Simulation summary

full-Heusler SnZrNi2 | r²SCAN+rVV10 | a-axis length 6.243 Å; vs experiment: a = 6.276 Å (diffraction)
K2Si2O5 (space group Cc) | r²SCAN+rVV10 | a-axis length 16.170 Å | b 11.224 Å | lattice parameter c 9.866 Å | interaxial angle β 115.75 degrees
triclinic copper(II) tungstate (space group P-1) | PBE | a-axis length 4.886 Å | b 4.929 Å | lattice parameter c 6.104 Å | interaxial angle alpha 86.56 degrees | interaxial angle β 78.77 degrees | γ 85.08 degrees; vs experiment: a = 4.709, b = 5.845, c = 4.884 Å (triclinic cuproscheelite, powder x-ray diffraction, on the paper's own axes)
cubic Laves phase Zn2Hf | AM05 | a-axis length 7.226 Å; vs experiment: a = 7.32 Å (experimental value quoted from Drašner and Blažina)
rhenium phosphide (Re2P) (space group Pnma) | r²SCAN+rVV10 | a-axis length 5.521 Å | b 2.938 Å | lattice parameter c 10.026 Å; vs experiment: a = 5.54, b = 2.939, c = 10.04 Å (diffraction, on the paper's own axes)
L12 Fe3Pt (space group Pm-3m) | r²SCANh | a-axis length 3.758 Å; vs experiment: a = 3.73 Å (L1_2, ordered, below 850 C)
lanthanum iron antimonide (LaFe4Sb12) (space group Im-3) | B3LYP | a-axis length 9.440 Å; vs experiment: a = 9.139 Å (filled skutterudite)
rocksalt neodymium mononitride | PBE0 | a-axis length 5.146 Å; vs experiment: a = 5.129 Å (diffraction)
B20 iron germanide (space group P213) | OFR2 | a-axis length 4.606 Å; vs experiment: a = 4.7 Å (B20)
chalcostibite copper antimony disulfide (space group Pnma) | r²SCAN0 | a-axis length 6.051 Å | b 3.786 Å | lattice parameter c 14.684 Å; vs experiment: a = 6.018, b = 3.796, c = 14.495 Å (diffraction, on the paper's own axes)
trigonal cesium antimony chloride (space group P321) | revPBE | a-axis length 8.187 Å | lattice parameter c 9.784 Å; vs experiment: a = 7.633, c = 9.345 Å (diffraction)
MnSiO3 (space group P21/c) | r²SCAN+D4 | a-axis length 9.564 Å | b 9.196 Å | lattice parameter c 5.292 Å | interaxial angle β 102.96 degrees
cubic cesium tin trichloride | vdW-DF2 | a-axis length 5.704 Å; vs experiment: a = 5.589 Å (powder XRD)
L21 GaNbNi2 | r²SCAN | a-axis length 5.934 Å; vs experiment: a = 5.958 Å (Cu2MnAl type)
KTaO3 (KTO) (space group Pm-3m) | r²SCAN+rVV10 | a-axis length 3.981 Å; vs experiment: a = 3.989 Å (single crystal)
B2 AgMg (space group Pm-3m) | rVV10 | a-axis length 3.338 Å; vs experiment: a = 3.32 Å (B2)